Simulation summary

1. trigonal Ba$_{3}$Mn$_{2}$FeO$_{9}$ in P3m1: r2SCAN volume 12.2 Å³ per atom
2. P in Pm-3m: rev-vdW-DF2 volume 14.6 Å³ per atom; vs experiment: P (Cmce): volume 19.03 Å³/atom (293 K, diffraction)
3. tetragonal TaVSi in P4/nmm: SevenNet-0 (machine-learned potential) volume 14.7 Å³ per atom
4. B5NPSb3 in Cm: r2SCAN volume 14.2 Å³ per atom
5. hexagonal Pd$_{2}$AgCu$_{2}$In in P-6m2: PET-OMat-S (machine-learned potential) volume 15.6 Å³ per atom
6. tetragonal tricesium hexafluoroaluminate in I4/m: r2SCAN volume 19.9 Å³ per atom; vs experiment: Cs3AlF6 (Fm-3m): volume 20.26 Å³/atom (diffraction)
7. NiAs-type zirconium monotelluride: r2SCAN volume 24.1 Å³ per atom; vs experiment: volume 22.49 Å³/atom (diffraction)
8. hexagonal ordered Mg$_{0.5}$Zn$_{0.5}$Se in P-6m2, [0001] axis strained uniaxially by +2%: PBEsol volume 23.4 Å³ per atom
9. monoclinic ordered Cu$_{2}$In$_{0.5}$Al$_{0.5}$ in C2/m: PBEsol volume 13.4 Å³ per atom
10. rhombohedral LiRhSe$_{2}$ in R-3m: MACE-MPA-0 (machine-learned potential) volume 18.8 Å³ per atom
11. Cs2LiFeCl6 in Fm-3m: PBEsol (remark: not the ground state) volume 25.0 Å³ per atom
12. Zr2NiSbP in P63/mmc: MACE-MPA-0 (machine-learned potential) volume 18.4 Å³ per atom